With MACE-MPA-0 (machine-learned potential), we obtain for CoFe3 [P4/mmm] a volume of 11.8 Å³/atom.

In the lab, NbSi2 (P6222) shows a volume of 14.60 Å³/atom (diffraction). With r²SCAN, we obtain for C11b niobium disilicide [I4/mmm, tetragonal] a volume of 14.7 Å³/atom.

In experiments on ZnS (P63mc), the volume is 19.81 Å³/atom (diffraction). Calculations on wurtzite ZnS [P63mc] with GGA-PBE yield a volume of 20.2 Å³/atom.

With PET-OMat-S (machine-learned potential), we obtain for Fe2PtPdNi8 [P2/m, monoclinic] (+2% (001) biaxial strain) a volume of 12.1 Å³/atom.